Simulation summary

TiSiC$_{2}$ (P$\bar{4}$m2)
functional: DFT-PBEsol
remark: without LO-TO splitting
highest optical phonon frequency at Γ: 760 cm⁻¹

Ta$_{2}$NbC$_{3}$ (tantalum niobium carbide) (C2/m), Immm order
functional: PET-OMat-S (machine-learned potential)
V/N: 11 A^3/atom

WSe2, sheet
functional: DFT (r2SCAN)
remark: doubtful: it includes the strain energy of another functional's geometry
ΔE$_{f}$: -0.5 eV/atom

TaNb5N6 (C2/m), -2% biaxial strain in the (001) plane
functional: DFT-PBEsol
V/N: 10 A^3/atom

CaMg$_{2}$Sb$_{2}$ (calcium magnesium antimonide) (P$\bar{3}$m1), +1% uniaxial strain along [11-20]
functional: HSE06@PBE
calculated band-gap energy: 1.3 eV

SrCaCu$_{2}$O$_{4}$ (strontium calcium copper oxide) (P4/mmm), -3% biaxial strain in the (110) plane, other dimensions held
functional: AM05
density of electronic states g(E) within roughly 0.2 eV on either side of the Fermi level: 0.178 states/eV per atom
E$_{strain}$: 21.34 meV atom⁻¹
direction-averaged in-plane stress σ$_{ip}$ (positive for tension): -9.893 GPa

Ru2GeSi (P21), at 1.5 GPa
functional: DFT-PBEsol
calculated smallest direct gap: 0.289 eV
expt.: RuSi0.5Ge0.5 (alloy, P213) at ambient pressure: band gap = 0.2 eV (electrical transport)

InS, sheet, -1.2% uniaxial strain along a shortest lattice vector
functional: DFT-PBEsol
remark: doubtful
harmonic mean of the directional hole effective masses: 2.694 m0

Co3Ni2Si10 (R-3m)
functional: DFT-PBE
V/N: 13 A^3/atom

open-framework Si (Si24) (Cmcm), -1.5% biaxial strain in the (100) plane
functional: SevenNet-0 (machine-learned potential)
V/N: 22 A^3/atom
expt.: unstrained Si (Fd-3m): volume = 20.02 Å³/atom (300 K, diffraction)

LaSbSc2O6 (R32)
functional: CHGNet 0.3.0 (machine-learned potential)
V/N: 13 A^3/atom

Al$_{3}$B$_{5}$N$_{8}$ (Pmm2), at 3 GPa
functional: rev-vdW-DF2
V/N: 10 A^3/atom

CuGe$_{2}$N$_{3}$ (Cmc2$_{1}$), -0.8% biaxial strain in the (001) plane
functional: DFT-PBE
longest center-to-vertex distance in the Cu coordination polyhedron: 2.163 Å
lattice strain perpendicular to the (001) planes: 0.459 %

Zn$_{2}$ZrTiO$_{6}$ (zinc zirconium titanium oxide) (C2/m), -1% biaxial strain in the (001) plane
functional: DFT-PBE
unit-cell edge length a: 12.57 Å
unit cell dimension b: 3.135 Å
lattice parameter c: 6.749 Å
D$_{calc}$: 4.798 g/cm³
mean distance to the closest neighbouring atom: 1.956 Å
minimum first-shell distance around O: 1.900 Å

TlCu3HfSe4 (P-43m)
functional: DFT-PBE
remark: doubtful: it includes the strain energy of another functional's geometry
ΔE$_{f}$: -0.4 eV/atom

In$_{3}$Al$_{2}$As$_{2}$Sb$_{3}$ (Imm2), -3% uniaxial strain along [001]
functional: DFT-PBE
E$_{strain}$: 3.817 meV atom⁻¹
uniaxial stress (+ tensile, − compressive): -1.267 GPa

PbSn intermetallic (R$\bar{3}$m), started as R3m
functional: DFT-PBEsol
V/N: 30 A^3/atom

Cd$_{4}$S$_{2}$SeTe (Cm), -3% biaxial strain in the (001) plane, other dimensions held
functional: Stillinger-Weber (force field)
E$_{strain}$: 20.84 meV atom⁻¹
direction-averaged in-plane stress σ$_{ip}$ (positive for tension): -4.298 GPa

Cs2PdF6 (Fm-3m), +2% uniaxial strain along [111], other dimensions held
functional: HSE06@PBE
calculated smallest direct gap: 4.594 eV

Ga$_{3}$AlP$_{4}$ (gallium aluminum phosphide) (Amm2)
functional: PBEsol+D3
electron effective mass: 0.27 m0

Cs$_{2}$HgCl$_{4}$ (cesium mercury chloride) (P2$_{1}$), -0.8% biaxial strain in the (010) plane
functional: HSE06@PBE
calculated smallest direct gap: 4.380 eV

HfTi intermetallic (Cm)
functional: PET-MAD-S 1.6 (machine-learned potential)
ΔE$_{f}$: 0.0 eV/atom

HfWN$_{2}$ (hafnium tungsten nitride) (P$\bar{6}$m2)
functional: optB88-vdW
remark: without LO-TO splitting
highest optical phonon frequency at Γ: 602 cm⁻¹

TiSnTe4 (P3m1)
functional: DFT (r2SCAN)
remark: doubtful: it includes the strain energy of another functional's geometry
ΔE$_{f}$: -0.4 eV/atom

LaYO$_{3}$ (lanthanum yttrium oxide) (P3m1)
functional: PBE0@PBE
calculated band-gap energy: 6.6 eV

InC (P63/mmc)
functional: PW91
remark: without LO-TO splitting
highest optical phonon frequency at Γ: 468 cm⁻¹

Ge8S2Se5Te (Pm), +1% uniaxial strain along [100]
functional: rev-vdW-DF2
longest center-to-vertex distance in the Te coordination polyhedron: 2.789 Å
mean transverse strain ε$_{trans}$: -0.310 %

Zr3NbMo2N6 (Cm), +1% biaxial strain in the (010) plane
functional: DFT (LDA)
density of electronic states g(E) within roughly 0.4 eV on either side of the Fermi level: 0.286 states/eV per atom

Ti$_{2}$B (titanium boride) (Fd$\bar{3}$m)
functional: DFT-PBEsol
density of electronic states g(E) within roughly 0.4 eV on either side of the Fermi level: 0.872 states/eV per atom

AlB5N4P2 (Cm)
functional: GFN1-xTB (tight binding)
calculated smallest direct gap: 0.293 eV

In$_{2}$PAs (P$\bar{4}$m2), at 2 GPa
functional: TPSS
V/N: 27 A^3/atom

CuSiC (F$\bar{4}$3m)
functional: DFT (LDA)
ΔE$_{f}$: 1.4 eV/atom